## Cd2Sn2BiAs3 (C2, monoclinic)
optB88-vdW results
remark: doubtful: it includes the strain energy of another functional's geometry
formation energy per atom: 0.0 eV per atom

## Ca2RuZnO6 (I4/m)
r²SCAN results
net spin moment: 0.2 μB per atom

## SnGe5C2 (R3m), +1.5% biaxial strain in the (0001) plane
PET-OMAD-S (machine-learned potential) results
energy relative to the unstrained structure: 4.143 meV per atom
mean in-plane stress (negative in compression): 2.276 GPa

## CsAlF4 (caesium tetrafluoroaluminate) (P4/mmm, tetragonal)
r²SCAN results
atomic volume: 15 A^3/atom
lab value: CsAlF4 (P-62m): volume = 16.12 Å³/atom (diffraction)